Simulation summary

GW (G₀W₀@PBE) run on α-alane (aluminum hydride) finished: calculated smallest valence-to-conduction band gap at the same k-point = 4.706 eV [experiment: optical gap 3.72 eV (powder, UV-vis diffuse reflectance absorption edge)]
GW (G₀W₀@PBE) run on zinc-blende ZnS in F-43m, at 4.5 GPa finished: calculated smallest valence-to-conduction band gap at the same k-point = 3.612 eV [experiment: ZnS (zincblende, F-43m) at ambient pressure: band gap 3.7 eV (300 K)]